Calculated properties

We ran r2SCAN meta-GGA on TaNbWRu (space group F4̄3m) and found that its formation energy per atom is -0.26 eV per atom.

When B2 Mo₀.₅W₀.₅ is calculated with DFT-LDA, the bulk modulus B0 is 314 GPa.

We ran SOGGA11 on Pb substituting for Pd in B2 PdCu (space group Pm-3m) (1 in 16) and found that its substitution energy E_sub is -0.08 eV.

We ran r2SCAN meta-GGA on ScTi₂Fe₃ (space group P4/mmm) and found that its a-axis lattice constant is 2.976 Å and its cell length c is 9.037 Å.

We ran SCAN+rVV10 on Sn substituting for P (site 4 of 5) in In4Al2NP5 (space group Pm) (1 in 10) (remark: doubtful: it includes the strain energy of another functional's geometry) and found that its substitution energy E_sub is 2.17 eV.

When CrCdO₆I (space group P312) is calculated with PET-OMat-S (machine-learned potential) (remark: not the ground state), the frequency of the lowest Γ-point optical mode (negative values denote imaginary frequencies) is 113.7 cm-1.

When an I substitutional on S (site 1 of 2) in a sheet of Mo₂S₂SeTe (site fraction 1/12) is calculated with r2SCAN meta-GGA, the a-axis lattice constant is 3.334 Å, the b-axis lattice constant is 5.772 Å, the thickness t measured between outermost atomic centres is 3.630 Å, the ⟨d⟩ from the doped site to its 3 NNs is 2.776 Å and the ΔA_atom/A_atom is 1.925 %.

We ran r2SCAN meta-GGA on the (112̄0) surface of SrCuBi (space group P6̄m2) (18.2 Å thick layer) and found that its average nearest-neighbor distance ⟨dNN⟩ is 2.862 Å, its slab thickness d between the centres of the outermost atoms is 16.36 Å and its smallest interatomic separation is 2.537 Å.

When Y₃CuAl₃Si₂ (space group P31m) is calculated with DFT (PBEsol), the density of states within about 0.4 eV of the Fermi energy is 0.423 states/eV per atom.

We ran vdW-DF2 on Ag₇Zn₂Ga₂ (space group Imm2) (remark: doubtful: it includes the strain energy of another functional's geometry) and found that its formation energy per atom is 0.16 eV per atom.

When a Bi substitutional on Sb (5-fold site) in La₂Pd₄AgSb₃ (space group C222) (site fraction 1/9) is calculated with HISS, the density of states within about 0.4 eV of the Fermi energy is 0.270 states/eV per atom.

We ran WC on the (010) surface of MgHgS2 (space group Cm) (7.6 Å film) (remark: doubtful: it includes the strain energy of another functional's geometry) and found that its surface energy σ is 0.48 J/m^2.

As measured, CuSeO3 (monoclinic, P21/c) has an ordered moment of 0.46 μB (for Cu, 1.5 K, neutron diffraction). When perovskite copper selenite is calculated with PBEsol+D3(BJ), the largest local magnetic moment (spin contribution) is 0.590 Bohr magnetons.

When SrCaSO (space group I4₁md) is calculated with DFT (PBEsol), the volume is 20.2 Å^3/atom.

We ran PBEsol+SOC on a freestanding sheet of TaFeTe₂ (space group P3m1) (1L) (remark: doubtful) and found that its workfunction is 4.37 eV.

We ran BLYP on the (100) surface of IrPd₂Zn₅ (space group I4/mmm) (7.8 Å thick layer) (remark: doubtful) and found that its density of states within about 0.2 eV of the Fermi energy is 0.414 states/eV per atom.

We ran PBEsol+SOC on YbCr₂Si₂ (space group I4/mmm) (remark: 4f moments left out) and found that its density of states within about 0.4 eV of the Fermi energy is 0.882 states/eV per atom, its largest local magnetic moment (spin contribution) is 0.161 Bohr magnetons and its magnitude of the largest atomic orbital magnetic moment is 0.001 Bohr magnetons.

We ran PBE0 on CsRb₃TeSSe₄ (space group Cm) and found that its calculated E_gap is 2.55 eV.

Experiment gives bulk RhAsS (phase not stated) a band gap of 1.2 eV. We ran HSEsol on the (110) surface of RhAsS (space group P2₁3) (4.1 Å thick layer) and found that its calculated E_gap is 0.61 eV.

When Y₂Sc₄Sn₃O₂ (space group I4/mmm) is calculated with r2SCAN meta-GGA, the density of states within about 0.4 eV of the Fermi energy is 0.512 states/eV per atom.

We ran r2SCAN meta-GGA on SrLaCuSe₃ (space group P2₁/m) and found that its volume is 27.6 Å^3/atom.

We ran r2SCAN meta-GGA on the (100) surface of CaIn2Ga2 (space group I4/mmm) (9.1 Å film) and found that its density of states within about 0.2 eV of the Fermi energy is 0.434 states/eV per atom.

When a freestanding sheet of ordered Sb₂S₁.₅Te₁.₅ (space group P2/m) (layer count 2) is calculated with DFT-LDA (remark: doubtful: the cells may differ in a second way, such as a distortion that only some of them made, so their differences needn't come from the stated change), the EA is 5.04 eV.

When the (111) surface of Y₆In₂C (space group Fm3̄m) (16.8 Å thick layer) is calculated with HSE06 hybrid DFT (remark: doubtful: it includes the strain energy of another functional's geometry), the surface energy σ is 1.00 J/m^2.

When BiAs₃Se₃O₄ (space group Amm2) is calculated with SevenNet-l3i5 (machine-learned potential) (remark: doubtful: the cell and its end members may not have kept one structure), the ΔE_mix vs. Amm2 Bi₄Se₃O₄ and Amm2 As₄Se₃O₄ is 28.42 meV per atom.

When EuSnF7 (space group P21) is calculated with PBEsol+SOC, the largest local magnetic moment (spin contribution) is 5.867 Bohr magnetons and the magnitude of the largest atomic orbital magnetic moment is 1.628 Bohr magnetons.

When the (112̄0) surface of K₂CuIrH₆ (space group P3̄m1) (11.3 Å thick layer) is calculated with DFT-LDA, the calculated smallest direct gap is 1.324 eV.

When the (010) surface of ScBiSe₃ (space group P2₁/m) (7.9 Å thick layer) is calculated with r2SCAN meta-GGA, the surface energy σ is 0.49 J/m^2.

When a neutral In vacancy in Pt₂CuIn (space group I4/mmm) (32-atom cell, chemical potentials of the pure elements) is calculated with DFT (PBEsol), the defect formation energy is 2.86 eV.

When the (010) surface of LiSrAs (space group Pnma) (9.0 Å thick layer) is calculated with PBEsol+D3, the valence band maximum below the vacuum level is 2.81 eV.

We ran DFT (PBEsol) on a neutral Ga vacancy (site 2 of 3) in La₂Ir₃AgGa₄ (space group P4̄m2) (30-atom cell, chemical potentials of the pure elements) and found that its defect formation energy is 2.14 eV.

We ran r2SCAN meta-GGA on a neutral O vacancy in Cu₆SnO₈ (space group Fm3̄m) (supercell size: 30 atoms) and found that its average displacement of first-nearest-neighbor atoms away from the defect site is -0.145 Å and its maximum atomic displacement in the host lattice is 0.296 Å.